DFT results

According to RPBE, 2H-AsGa (remark: doubtful: the gap is so narrow that the bands may be crossed or inverted) has a calculated lowest direct band-gap energy E_dir of 0.062 eV. In the lab, AsGa (zincblende, F-43m) shows a band gap of 1.43 eV.

According to HSE03, O4SiSn (Cmmm) has a calculated lowest direct band-gap energy E_dir of 3.690 eV.

At the HSE06@PBE level, HgZn2S3 (P3m1) shows a calculated lowest direct band-gap energy E_dir of 1.309 eV.

At the HSE06@PBE level, Cl6PbSi (C2) shows a calculated lowest direct band-gap energy E_dir of 4.766 eV.

According to HSE06@PBE, Ga5AlN6 (Cm) has a calculated lowest direct band-gap energy E_dir of 3.297 eV.

According to HSE06@PBE, In2GaAl3N6 (indium gallium aluminum nitride) (P3m1) has a calculated lowest direct band-gap energy E_dir of 2.092 eV.

At the HSE06@PBE level, RbBr (rubidium bromide) (Pm-3m) (+6.75% [001]/[110] shear strain) shows a calculated lowest direct band-gap energy E_dir of 5.810 eV. Measurements on unstrained RbBr (rocksalt, Fm-3m) find a band gap of 7.4 eV.

According to HSEsol, InGaTe2 (indium gallium telluride) (I222) (biaxially strained by -3% in the (001) plane) has a calculated lowest direct band-gap energy E_dir of 0.323 eV.

According to PW91, a two-dimensional crystal of SnSe2 (tin selenide) has a calculated lowest direct band-gap energy E_dir of 1.117 eV.

According to hybrid DFT (HSE06), BeCdNCl (P3m1) (at 5 GPa) has a calculated lowest direct band-gap energy E_dir of 1.563 eV.

According to GW (G0W0@PBE), GeHfO4 (P-4m2) has a calculated lowest direct band-gap energy E_dir of 2.384 eV.

At the PBE0 level, MgTe (F-43m) shows a calculated lowest direct band-gap energy E_dir of 3.753 eV. Experimentally, MgTe (F-43m) has a band gap of 3.67 eV (2 K).